Computed values

According to mBEEF, hafnium zirconium platinum selenide (HfZr<sub>2</sub>PtSe<sub>8</sub>) (P1) has a calculated energy band gap of 0.8 eV.
According to AM05+U, holmium cesium selenide (HoCsSe<sub>2</sub>) (R-3m) (remark: doubtful: the run may have ended in a false, metastable or unconverged electronic or spin state) has a calculated energy band gap of 0.0 eV.
According to rVV10+SOC, the Pu-Os-Sn compound PuOs<sub>2</sub>Sn<sub>2</sub> (I4/mmm) has a calculated energy band gap of 0.0 eV.
According to DD-RSH-CAM, high-pressure clinoenstatite (MgSiO<sub>3</sub>) (+2% biaxial strain in the (100) plane, other dimensions held) has a calculated energy band gap of 8.6 eV. As measured, unstrained MgSiO3 (enstatite, Pbca) has a band gap of 8.8 eV (300 K, normal-incidence specular reflectance).
At the WC level, sudburyite (PdSb) shows a calculated energy band gap of 0.0 eV. When it is measured, the band gap is 0 eV (B8_1, a metal, no gap).
At the PBEsol level, LaRhSi2 (Cmcm) (-1% uniaxial strain along [010]) shows a calculated energy band gap of 0.0 eV. As measured, unstrained LaRhSi2 (oC16 (CeNiSi2 type), Cmcm) has a band gap of 0 eV (a metal, no gap).
According to MS-PBEl, niobium selenide (Nb<sub>2</sub>Se<sub>3</sub>) (P2<sub>1</sub>/m) (+3% shear strain between [001] and [010]) has a calculated energy band gap of 0.0 eV. Experimentally, unstrained Nb2Se3 (P21/m) has a band gap of 0 eV (a metal, no gap).
According to HSE06, the Ni-Ag-Cu compound NiAgCu<sub>6</sub> (Pmm2) (+2% biaxial strain in the (010) plane, other dimensions held) has a calculated energy band gap of 0.0 eV.
At the r2SCAN level, LaLuV2O8 (I-4m2) (-0.8% biaxial strain in the (100) plane) shows a calculated energy band gap of 3.3 eV.
According to PBEsol0, Ga<sub>4</sub>Al<sub>4</sub>Te<sub>3</sub>SeS<sub>4</sub> (P3m1) (-4.5% uniaxial strain along [11-20]) has a calculated energy band gap of 1.7 eV.
According to TASK, In<sub>2</sub>Ga<sub>2</sub>P<sub>3</sub>As (P3m1) has a calculated energy band gap of 1.0 eV.
According to HSEsol, the Ir-Co compound Ir<sub>3</sub>Co<sub>4</sub> (R3m) (+1% uniaxial strain along [1-100]) has a calculated energy band gap of 0.0 eV.
At the r2SCAN level, SrNbNO<sub>2</sub> (Ima2) (at 5 GPa) shows a calculated energy band gap of 1.6 eV. Experimentally, SrNbNO2 (alloy, I4/mcm) at ambient pressure has a band gap of 1.9 eV (optical absorption edge).
According to PBEsol+DMFT, the Ti-Co-Cu compound TiCoCu (P4/nmm) has a calculated energy band gap of 0.0 eV.
At the LC-ωPBE level, gold rhodium selenide (AuRhSe<sub>2</sub>) (P6<sub>3</sub>/mmc) (+2.25% shear strain between [0001] and [11-20]) shows a calculated energy band gap of 5.1 eV.
At the rVV10 level, HfVS2Se2 (P-3m1) (on the lattice of HfTaS2Se2) shows a calculated energy band gap of 0.0 eV.
At the LDA level, tetragonal SrSnO<sub>3</sub> shows a calculated energy band gap of 2.1 eV. In experiments on SrSnO3 (perovskite, Pnma), the optical gap is 4.06 eV.
At the PBEsol+D3(BJ) level, C<sub>4</sub>H<sub>7</sub>BrINTe<sub>2</sub> (Cc) shows a calculated energy band gap of 1.8 eV.
According to r²SCAN+SOC, TiRuSi (Pnma) has a calculated energy band gap of 0.0 eV.
At the HSE06 level, lead tin titanium oxide (Pb<sub>2</sub>SnTi<sub>3</sub>O<sub>9</sub>) (P4/mmm) (at 6 GPa) shows a calculated energy band gap of 2.3 eV.
According to HSE06, Hg2Zn3S5 (R3m) (-1% uniaxial strain along [1-100]) has a calculated energy band gap of 1.6 eV.
At the HSEsol level, the Hf-Os-Co compound Hf<sub>5</sub>Os<sub>4</sub>Co (P4/mmm) (+3% biaxial strain in the (001) plane) shows a calculated energy band gap of 0.0 eV.
According to BLYP, Hf4InGa (C2/m) (on the lattice of Ti4InGa) has a calculated energy band gap of 0.0 eV.
At the HSE06 level, Zr3TaNb8 (R3m) shows a calculated energy band gap of 0.0 eV.